- SrLaRh2N2 [P-4m2]: r2SCAN+D3(BJ)-ATM+SOC density of states within about 0.4 eV of the Fermi level 0.368 states/eV per atom
- ordered W0.5Mo0.5S0.5Se1.5 [Pmc21], isolated sheet, 3 layers thick: HSE06+D3 (remark: doubtful) ionization potential 5.85 eV
- Ir3 Ru1(110) surface [P4/mmm], 3.8 Å thick layer: HISS work function 5.65 eV
- Ga2 S2 Se1 [I41md], neutral vacancy on the S sublattice (VS), 40 atoms per supercell: HSE06 computed widest gap near the Fermi level 2.797 eV, computed gap between filled and empty levels 2.797 eV
- C2 V3 [R-3c], neutral vacancy on the C sublattice (v_C), 40 atoms per supercell: LDA density of states within about 0.4 eV of the Fermi level 0.590 states/eV per atom
- ordered GeS1.5Se0.5 [Cm]: r2SCAN+D3(BJ) formation energy -0.39 eV per atom
- Hf2 Nb1 S10 Zr2 [P-3m1], neutral Nb interstitial (Nb_i), pure-element reservoirs, 45-atom supercell: HSE06+D3(BJ) (remark: doubtful: it includes the strain energy of another functional's geometry) formation energy 0.43 eV
- Co1 Ni4 Pt2(100) surface [C2/m], 8.4 Å thick layer: PBEsol+DMFT largest lasting moment of a d shell in the paramagnet 1.667 μB, largest instantaneous moment of a d shell 1.930 μB, mass enhancement of the quasiparticles 3.642
- Br5 Cl1 Hf1 Rb2 [I4mm], neutral Br on the Cl site (BrCl), pure-element reservoirs, 36-atom supercell: r2SCAN+D3(BJ)-ATM formation energy 0.43 eV
- NP-LaPdSn, Zr substitutional on La (ZrLa), 1 out of 8: HSE06 density of states within about 0.4 eV of the Fermi level 0.506 states/eV per atom
- Ba1 In2 Ir1 Pd1 [P4/nmm], neutral In on the Ir site (InIr), pure-element reservoirs, 30-atom supercell: r2SCAN formation energy -0.06 eV
- phosphorus [P-3m1], isolated sheet, 1L: r2SCAN+D3(BJ) cleavage energy 0.28 J/m²
- O5 Ru1 W1(110) surface [Pmma], 4.0 Å thick layer: HSE06 computed band gap 0.00 eV
- Ba2 In1 Mg6(100) surface [C2/m], 15.9 Å thick layer: optB88-vdW work function 2.71 eV
- S4 Sn1 Zr1 [C2/c]: r2SCAN+D3(BJ) formation energy -1.16 eV per atom
- Au1 Se5 Y6(010) surface [C2/m], 6.1 Å thick layer: HSE06 (remark: doubtful: it includes the strain energy of another functional's geometry) surface energy 0.93 J/m²
- Be1 Hg3 Te4 [Amm2]: r2SCAN formation energy -0.20 eV per atom
- Ni1 O8 V3 [C2], neutral interstitial H (H_i), 24 atoms per supercell: PBEsol (remark: doubtful) density of states within about 0.4 eV of the Fermi level 0.386 states/eV per atom, spin polarisation near the Fermi level -66.76 %
- Ga3AlSiO8 [Cm], Cl substituting for O (site 2 of 8), 1 in 16: r2SCAN substitution energy 6.18 eV
- Ba1 Cu1 Sr1 [P1], Zn substitutional on Cu (ZnCu) (site 2 of 2), 1 out of 12: r2SCANh largest spin moment on one atom 0.108 μB
- ordered Cd0.75Mg0.25S [Cm]: BLYP computed band gap 1.65 eV
- Mn3WO6 [R3]: AM05 largest spin moment on one atom 4.427 μB [expt.: ordered moment 4.4 μB (Ni3TeO6-type, for Mn, 5 K, neutron powder diffraction)]
- Ag2 Al2 Cu3 [R3m], neutral vacancy on the Cu sublattice (VCu) (next to 6 Al and 6 Cu), pure-element reservoirs, 28-atom supercell: MACE-MPA-0 (machine-learned potential) formation energy 0.77 eV
- Cd2 Hg1 O3 [Imm2]: HLE17 computed smallest direct gap 0.361 eV